alpha-Mg by DFT (LDA) (remark: doubtful) -> mean Fermi velocity 10.49 10⁵ m/s
MnFePd₃Ni₃ in No. 99, -0.5% biaxial strain parallel to (001) by DFT-PBEsol -> net moment 1.21 μB/atom
MgZnSi2O6 in R3 by DFT-PBEsol (remark: without LO-TO splitting) -> top optical phonon 770 cm-1
CeOTe in No. 216 by DFT-PBE -> calculated band gap 0.65 eV
Al₃P₂As in No. 44, +2% [001] uniaxial strain, lateral dimensions fixed by DFT-PBEsol (remark: without LO-TO splitting) -> top optical phonon 420 cm-1
ordered Sn₀.₁₂₅Ge₀.₈₇₅ in No. 160 by DFT-PBE -> calculated band gap 0.00 eV; vs observed: Sn0.125Ge0.875 (alloy, Fd-3m): band gap 0.44 eV (film, 295 K, micro-photoluminescence peak of the direct band-edge emission)
TaTiMo₂ in No. 35 by DFT-PBEsol -> volume 16.0 Å³/atom
ordered IrSi₀.₂₅Ge₀.₇₅ in No. 6 by DFT-r2SCAN -> density of states within about 0.2 eV of the Fermi level 0.491 states/eV per atom